Simulation summary

niobium diphosphide (C2/m, No. 12), -1% biaxial strain in the (001) plane by r²SCAN => volume 15.9 Å³ per atom
Fr<sub>2</sub>PI<sub>4</sub>Br (I4mm, No. 107) by GGA-PBEsol => volume 45.5 Å³ per atom
La<sub>5</sub>C (R-3m, No. 166) by rVV10 => volume 32.9 Å³ per atom
W<sub>2</sub>MoS<sub>6</sub> (Cm, No. 8) by HSE06+D3(BJ) => volume 16.7 Å³ per atom
Sc<sub>2</sub>NS (P6<sub>3</sub>/mmc, No. 194) by GGA-PBEsol => volume 13.9 Å³ per atom
HfSnS<sub>4</sub> (Cm, No. 8) by rVV10 => volume 23.4 Å³ per atom
CdLaLuSiO<sub>6</sub> (R3, No. 146) by optB86b-vdW => volume 12.0 Å³ per atom
strontium peroxide (Cmcm, No. 63), -1% uniaxial strain along [100] by r²SCAN => volume 17.3 Å³ per atom [expt.: unstrained SrO2 (I4/mmm): volume = 13.76 Å³/atom (diffraction)]